formula  space group  case  method  remark  result  measured
LiHNb2O6  R3  -  PBEsol  -  hole mass (harmonic mean over directions) 1.706 m_e  -
Mg3GaN  Pm-3m, No. 221  -  RPBE+SOC  -  density of states within about 0.2 eV of the Fermi level 0.300 states/eV per atom  -
PdPtNi2  R-3m, No. 166  -  PBEsol  -  net magnetic moment 0.51 μB/atom  -
NbSSe  P-6m2, No. 187  +1.5% biaxial strain in the (0001) plane  PBE+D3(BJ)  -  strain normal to the (0001) plane -0.630 %  -
CaTiO2Se  P4/mmm, No. 123  -  WC  -  calculated smallest direct gap 1.094 eV  -
M'-LuTaO4  -  -  SevenNet-0 (machine-learned potential)  doubtful: this method may have relaxed the cell to another structure than the given one  volume 12.6 Å³/atom  volume 11.92 Å³/atom (diffraction)
In2Al2NAs3  Pm, No. 6  +2.4% uniaxial strain along [100]  LDA  -  density of states within about 0.2 eV of the Fermi level 0.087 states/eV per atom; energy relative to the unstrained cell 2.233 meV/atom; uniaxial stress, positive in tension 1.513 GPa  -
ZnSiSe3  Cm, No. 8  at 0.5 GPa  optB88-vdW  doubtful  mean electron effective mass 1.03 m_e  -
NaMoS3  Pm-3m, No. 221  at 3 GPa  LDA  -  density of states within about 0.2 eV of the Fermi level 0.532 states/eV per atom  -
Sc3Ga2AlN6  P3m1, No. 156  -1.5% biaxial strain in the (0001) plane  MACE-MPA-0 (machine-learned potential)  -  volume 12.7 Å³/atom  -
Mn5Fe5B4Si2  Cm  -  PBEsol  -  net magnetic moment 1.04 μB/atom  -
MoTe2  -  sheet, +4.8% uniaxial strain along a shortest lattice vector  Stillinger-Weber (force field)  without LO-TO splitting  highest zone-center phonon frequency 332 cm-1  -
Na2Te3  Cmce, No. 64  -  PBEsol  -  density 4.706 g/cm³; mean distance to the nearest neighbour 3.083 Å; lattice constant a 8.208 Å; lattice constant b 10.46 Å; lattice constant c 7.050 Å; mean distance from the Te site to its first shell of neighbours 2.993 Å  -
Ir3PdGeSi3  Pm, No. 6  -  PET-OMat-S (machine-learned potential)  -  shear modulus (Hill average) 76.29 GPa; Young's modulus (Hill average) 200.7 GPa; Poisson's ratio (Hill average) 0.315; longitudinal speed of sound in a polycrystal 4.943 km/s; transverse speed of sound in a polycrystal 2.568 km/s; elastic Debye temperature 346.4 K  -
BaCo2SbBi  P4/nmm, No. 129  -  PBE  -  net magnetic moment 0.00 μB/atom  -
Mg3CuS4  P-6m2, No. 187  -  PBEsol  -  formation energy -1.02 eV/atom  -